DFT results

formula & space group & system & functional & remark & result & experimental value \\
\hline
Ba₂CoCuN (barium cobalt copper nitride) & #123 & - & DFT (r2SCAN) & - & formation energy -0.24 eV per atom & - \\
Cs4BeAs2 & R-3m & - & SevenNet-0 (machine-learned potential) & - & elastic constant C44 4.70 GPa; Poisson's ratio (Hill average) 0.312; longitudinal speed of sound in a polycrystal 2.392 km/s; transverse speed of sound in a polycrystal 1.250 km/s; elastic Debye temperature 118.1 K & - \\
VTl₂SCl₅ & #107 & - & PET-MAD-S 1.6 (machine-learned potential) & - & shear modulus (Hill average) 12.51 GPa; Young's modulus (Hill average) 31.47 GPa; elastic constant C11 47.86 GPa; elastic constant C12 4.60 GPa; elastic constant C13 14.91 GPa; elastic constant C33 31.08 GPa & - \\
Cd2OSe & P4/nmm & - & SevenNet-l3i5 (machine-learned potential) & - & volume 19.7 Å³ per atom & - \\
MnRu2As & P4/mmm & spins up-up-down & HISS & - & density of states within about 0.4 eV of the Fermi level 0.359 states/eV per atom; spin polarisation near the Fermi level 17.86 %; largest spin moment on one atom 4.112 μB & - \\
LuScSb (lutetium scandium antimonide) & #139 & - & DFT (r2SCAN) & - & bulk modulus 76 GPa & - \\
ScBaTe₂F & #123 & - & DFT (r2SCAN) & - & bulk modulus 54 GPa & - \\
C₁₉H₁₄F₆N₂ & #2 & at p = 1.5 GPa & r2SCAN+rVV10 & - & volume 9.0 Å³ per atom & C19H14F6N2 (P-1) at ambient pressure: volume 10.38 Å³/atom (90 K, diffraction) \\
RhCu & Pm-3m & - & MS-B86bl & - & formation energy 0.16 eV per atom & - \\
BaHg2 & Imma & - & DFT (r2SCAN) & doubtful: it includes the strain energy of another functional's geometry & formation energy -0.55 eV per atom & - \\
Li₃MgMo₂Pd₁₈ intermetallic & #107 & - & DFT (r2SCAN) & - & formation energy -0.22 eV per atom & - \\
Ti6Al2O & P-3m1 & - & TASK & - & computed band gap 0.00 eV & - \\
FeCo₅Cd₂ intermetallic & #139 & - & BEEF-vdW & - & formation energy 0.17 eV per atom & - \\
PtLi₈ intermetallic & #139 & under biaxial strain of -1.2% in the (001) plane & DFT (PBEsol) & - & volume 16.5 Å³ per atom & - \\
Cr3Si-type PtV₃ & - & under biaxial strain of -2% in the (001) plane & DFT (PBEsol) & - & volume 13.1 Å³ per atom & unstrained PtV3 (Pm-3n): volume 13.95 Å³/atom (diffraction) \\
Ni2Al3 & I4/mmm & -2.4% uniaxial strain along [100] & DFT (PBEsol) & - & volume 12.5 Å³ per atom & - \\